Calculated properties

tetragonal HfTi₂N₃ (space group I4/mmm, No. 139) by optB88-vdW → formation energy from the elements -1.9 eV atom⁻¹
cubic BP by DFT (r2SCAN) → formation energy from the elements -0.5 eV atom⁻¹; vs measured: formation enthalpy -115.5 kJ/mol (298 K, fluorine combustion calorimetry)
Pb2ZnSTe2 (space group P-3m1) by DFT-LDA (remark: doubtful: it includes the strain energy of another functional's geometry) → formation energy from the elements -0.3 eV atom⁻¹
cubic SrLi (space group Pm3̄m, No. 221) by DFT (r2SCAN) → formation energy from the elements 0.0 eV atom⁻¹
trigonal AgCuSn₂ (space group P3̄m1, No. 164) by DFT (PBEsol) → formation energy from the elements 0.0 eV atom⁻¹
tetragonal B₂AsN (space group P4̄m2, No. 115) by rSCAN → formation energy from the elements 0.0 eV atom⁻¹
TaNbN2 (space group P-6m2), 2 + 2 superlattice by DFT (PBEsol) → formation energy from the elements -1.3 eV atom⁻¹
In2AlN3 (space group P-3m1) by PET-OMAD-S (machine-learned potential) → formation energy from the elements -0.2 eV atom⁻¹
cubic Ca₃Ag (space group Pm3̄m, No. 221) by DFT (r2SCAN) (remark: doubtful: it includes the strain energy of another functional's geometry) → formation energy from the elements 0.0 eV atom⁻¹
trigonal Hf₂TaC₂N (space group P3̄m1, No. 164) by DFT (PBE) → formation energy from the elements -1.2 eV atom⁻¹
hexagonal NbSiC₂ (space group P6₃mc, No. 186) by DFT (PBEsol) → formation energy from the elements 0.1 eV atom⁻¹
tetragonal TiTaWC₃ (space group I4mm, No. 107) by RPBE (remark: doubtful: it includes the strain energy of another functional's geometry) → formation energy from the elements -0.5 eV atom⁻¹
tetragonal HfF₂ (space group I4/mmm, No. 139) by DFT (PBEsol) → formation energy from the elements -2.2 eV atom⁻¹
tetragonal SnMoSe₄ (space group I4̄, No. 82) by DFT-LDA → formation energy from the elements -0.1 eV atom⁻¹
trigonal ScYGaN₃ (space group P3m1, No. 156) by DFT (PBEsol) → formation energy from the elements -1.3 eV atom⁻¹
hexagonal HfTi₂NbN₄ (space group P6̄m2, No. 187) by DFT (PBEsol) → formation energy from the elements -1.7 eV atom⁻¹
Ti2VC2N (space group I4mm) by DFT-LDA → formation energy from the elements -1.2 eV atom⁻¹
trigonal ZnHgSe₂ (space group P3m1, No. 156) by DFT (r2SCAN) → formation energy from the elements -0.5 eV atom⁻¹
rhombohedral Ta₂NbB₆ (space group R3̄m, No. 166) by DFT (PBE) → formation energy from the elements -0.7 eV atom⁻¹
rhombohedral NaLiN₂O₆ (space group R3̄, No. 148) by DFT (PBE) → formation energy from the elements -1.0 eV atom⁻¹
tetragonal Hf₂MoNbN₄ (space group I4̄m2, No. 119) by SevenNet-l3i5 (machine-learned potential) → formation energy from the elements -1.2 eV atom⁻¹
cubic AuAlGa (space group F4̄3m, No. 216), SL with (m, n) = (1, 1) by DFT (PBEsol) → formation energy from the elements -0.3 eV atom⁻¹
cubic K₄HBr₃ (space group Pm3̄m, No. 221) by DFT (PBEsol) → formation energy from the elements -1.4 eV atom⁻¹
HfIr3 (space group Pm-3m) by DFT (PBEsol) → formation energy from the elements -0.8 eV atom⁻¹
CdAs2O6 (space group P-31m) by DFT-LDA → formation energy from the elements -1.5 eV atom⁻¹
Tl3TaO4 (space group I-43m) by MACE-MPA-0 (machine-learned potential) → formation energy from the elements -1.7 eV atom⁻¹
orthorhombic Sr₂PdO₃ (space group Immm, No. 71) by DFT (PBEsol) → formation energy from the elements -2.2 eV atom⁻¹
orthorhombic Zr₃NbN₄ (space group Cmmm, No. 65) by DFT (PBE) → formation energy from the elements -1.6 eV atom⁻¹
cubic MgPb₃S₄ (space group Pm3̄m, No. 221) by MACE-MPA-0 (machine-learned potential) → formation energy from the elements -0.6 eV atom⁻¹
TaNbC2 (space group P4/nmm), 2 + 2 superlattice by DFT (r2SCAN) → formation energy from the elements -0.7 eV atom⁻¹
TiNiSb (space group F-43m) by DFT (PBEsol) → formation energy from the elements -0.5 eV atom⁻¹
GeC7 (space group P-43m) by DFT (r2SCAN) → formation energy from the elements 0.7 eV atom⁻¹